PBE+U run on Li3Ni3VO8 (R-3m) finished: volume = 10 Å³/atom
GLLB-SC run on SrCdBiF (P4/nmm) finished: computed band gap = 1.0 eV
GGA-PBE run on NiBi4 (P4/nbm) finished: density = 10.75 g/cm³, mean distance to the nearest neighbour = 2.872 Å, lattice constant a = 6.581 Å, lattice constant c = 6.384 Å, mean distance from the Ni site to its 8 nearest neighbours = 2.872 Å
GGA-PBE run on Pb3ZrTi2O9 (P4mm) finished: hole mass (harmonic mean over directions) = 0.608 m_e
HSE06@PBE run on Sr2InTaO6 (C2/m) finished: computed smallest direct gap = 5.636 eV; vs measured: Sr2InTaO6 (P21/c): band gap 3.84 eV (powder, diffuse reflectance)
GGA-PBEsol run on SrAl2PbO6 (P4/mmm), at 6 GPa finished: computed band gap = 0.0 eV
PET-OMat-S (machine-learned potential) run on MnFePt6 (P4/mmm), +1.5% uniaxial strain along [110] finished: volume = 15 Å³/atom
LDA+SOC run on Si2GeSn (P3m1) finished: volume = 23 Å³/atom
GGA-PBE run on Li2TiWO6 (R3), at 6 GPa finished: volume = 10 Å³/atom
PET-OMat-S (machine-learned potential) run on BeZnSeTe (P3m1) finished: shear modulus (Hill average) = 31.48 GPa, Young's modulus (Hill average) = 79.35 GPa, elastic constant C11 = 99.54 GPa, elastic constant C12 = 36.52 GPa, elastic constant C13 = 25.35 GPa, elastic constant C33 = 123.9 GPa
WC run on Zn2CdGa2GeO8 (Cm), -0.5% uniaxial strain along [010] finished: mean electron effective mass = 0.16 m_e
GGA-PBEsol run on sillimanite (Al2SiO5), +3% biaxial strain in the (100) plane, other dimensions held finished: mean distance to the nearest neighbour = 1.706 Å, shortest distance from O to its first shell of neighbours = 1.598 Å, longest distance from O to its first shell of neighbours = 1.997 Å